Benchmark for PrYbSe3 (Cmcm)

Volume: expt.: 25.86 Å³/atom (diffraction) | calculated: r2SCAN+rVV10 26.39 Å³/atom